hexagonal BeMnN2 [P6_3/mmc] by TPSS → net magnetization 0.3 Bohr magnetons per atom
hexagonal SrPtSb [P-6m2], (0001)-plane biaxial strain: -0.75% by PBE → DOS within ~0.2 eV of EF 0.509 states/eV per atom, avg. Fermi velocity vF 6.012 10⁵ m/s, energy difference ΔE with respect to the unstrained lattice 1.813 meV per atom, ⟨σ∥⟩ (tension positive) -1.396 GPa
monoclinic SnCuO2 [Cm] by r²SCAN+rVV10 (remark: doubtful: it includes the strain energy of another functional's geometry) → formation energy per atom -0.9 eV atom⁻¹
beta-brass (CuZn) [Pm-3m] by AM05 → mean atomic volume 12 Å^3/atom [experiment: volume = 12.77 Å³/atom (diffraction)]
rhombohedral ordered GaSb0.2As0.8 [R3m] by PBE → computed bandgap 0.0 eV
Ti6InPb [P-6m2] by LDA (remark: doubtful) → DOS within ~0.2 eV of EF 0.862 states/eV per atom
trigonal MgCdZn2O4 [P3m1], P = 8 GPa by HSE06@PBE → computed minimum vertical band gap 2.083 eV
GeC, sheet, +0.8% uniaxial strain along a shortest lattice vector by PBEsol → CBM depth below vacuum 2.9 eV
CdCl2-type nickelous chloride by LDA → largest local magnetic moment (spin contribution) 1.353 μ_B [experiment: ordered moment = 2.11 μB (for Ni)]
rhombohedral ScYAl2O6 [R32], P = 6 GPa by PBEsol → unit-cell parameter a 5.151 Å, unit-cell parameter c 12.38 Å, ρ 4.971 g cm⁻³, mean nearest-neighbour distance 1.914 Å, shortest Al nearest-neighbour distance 1.850 Å, d_max from Al to its first coordination shell 1.886 Å
hexagonal Lu2Ni12P7 [P-6], (0001) biaxial strain, ε∥ = +4.5%, ε⊥ = 0 by r2SCAN → computed bandgap 0.0 eV
tetragonal HfSnSi2O8 [I-4] by SevenNet-0 (machine-learned potential) → C44 68.19 GPa
rock-salt lithium hydride, uniaxially strained by +1.5% along [110] by PBE+D3(BJ) → minimum optical phonon frequency ω_min at the Γ point (imaginary modes negative) 651.6 cm-1
orthorhombic ordered GaP0.6As0.4 [Imm2] by PBE → hole effective mass (harmonic mean over directions) 0.174 m₀
orthorhombic Fe3Co4Pt5 [Pmmm] by LDA (remark: doubtful: it includes the strain energy of another functional's geometry) → formation energy per atom -0.1 eV atom⁻¹
monoclinic rubidium fluorosulfite (RbSO2F) [P2_1/m], (001)-plane biaxial strain: +1% by PBEsol → mean atomic volume 19 Å^3/atom [experiment: unstrained RbSO2F (P21/m): volume = 19.46 Å³/atom (diffraction)]
monoclinic ordered Si3.5Ge1.5C2 [Cm], uniaxially strained by +3% along [001] by PET-OMAD-S (machine-learned potential) → mean atomic volume 14 Å^3/atom
Zr2CrN [P63/mmc] by r2SCAN (remark: doubtful: it includes the strain energy of another functional's geometry) → formation energy per atom -0.8 eV atom⁻¹
rhombohedral SrAl2ZrO6 [R32] by SevenNet-l3i5 (machine-learned potential) → mean atomic volume 10 Å^3/atom
Au [Fm-3m] by revPBE → bulk elastic modulus 126 GPa [experiment: bulk modulus = 171 GPa (isothermal)]
In3B5As8 [Pm] by r2SCAN → ρ 5.402 g cm⁻³, mean nearest-neighbour distance 2.128 Å, unit-cell parameter a 8.815 Å, lattice parameter b 3.469 Å, unit-cell parameter c 10.07 Å, β (conventional cell) 95.17 deg
tetragonal HfTaC2 [P-4m2], (100)-plane biaxial strain: -1% by PBEsol → mean atomic volume 14 Å^3/atom
h-BN [P63/mmc], +1% uniaxial strain along [1-100] by LDA → energy difference ΔE with respect to the unstrained lattice 2.209 meV per atom, σ_uniaxial (tensile > 0) 8.536 GPa
Rh2CdGe3 [Fmm2] by PBE → unit-cell parameter a 5.599 Å, lattice parameter b 8.878 Å, unit-cell parameter c 8.227 Å, ρ 8.708 g cm⁻³, mean nearest-neighbour distance 2.645 Å